HSE06 hybrid DFT predicts that SrPbTi2O6 (Imm2) (-1.5% uniaxial strain along [001]) (remark: doubtful: it includes the strain energy of another functional's geometry) has an energy difference ΔE with respect to the unstrained lattice of 0.267 meV/atom.
GGA-PBEsol gives Hg4Te3Se (P-43m) a volume of 33 Å³ per atom.
GGA-PBEsol predicts that tetragonal WSiC₂ (P4̄m2) has a heat of formation of 0.4 eV per atom.
GGA-PBEsol gives B2 PdMn (Pm-3m) (remark: not the ground state) a volume of 14 Å³ per atom. As measured, PdMn (Pm-3m) has a volume of 15.63 Å³/atom (diffraction).
HSEsol gives cubic La₂FeHfS₆ (Fm3̄m) a calculated VBM–CBM gap of 1.4 eV.
MACE-MPA-0 (machine-learned potential) gives tetragonal TiSiO₄ (I4₁md) (+0.75% (100) biaxial strain) an energy difference ΔE with respect to the unstrained lattice of 2.052 meV/atom and a ⟨σ_∥⟩ (tension positive) of 4.637 GPa.
revPBE gives monoclinic Sn₆PbSi₃ (Cm) (remark: doubtful) a density of electronic states g(E) within roughly 0.2 eV on either side of the Fermi level of 0.033 states/eV per atom.
HSE06@PBE gives a 2D form of Sn₃S₄Se₂ an electron affinity of 4.9 eV.